Calculated properties

With SevenNet-l3i5 (machine-learned potential), we obtain for MoP [P63/mmc] (+1% biaxial strain in the (0001) plane) a volume of 14.6 A^3/atom. Experimentally, unstrained MoP (P-6m2) has a volume of 14.35 Å³/atom (diffraction).

With MACE-MPA-0 (machine-learned potential), we obtain for orthorhombic NbO6Pb2Tl [Amm2, #38] a volume of 16.6 A^3/atom.